DFT results

In experiments on unstrained PbO (P4/nmm), the volume is 19.83 Å³/atom (295 K, diffraction). At the LDA level, alpha-PbO [P4/nmm] (-1% biaxial strain in the (001) plane) shows an average volume per atom of 18.7 Å3/atom. According to PBE+U, Ni2PbSb3O8 [Ama2] has a largest local spin magnetic moment μ_spin of 1.780 μ_B. According to r2SCAN, Si5GeN8 [Pm] (+3% biaxial strain in the (001) plane) has a lattice parameter along the a axis of 7.889 Å, a unit cell dimension b of 3.022 Å, a unit-cell edge length c of 7.620 Å, a density ρ of 3.471 g cm⁻³, a mean NN distance of 1.748 Å and a shortest Ge nearest-neighbour distance of 1.816 Å. According to PBEsol, Zn6SSe5 [P3m1] has a m_h* (harmonic average over directions) of 0.285 m₀.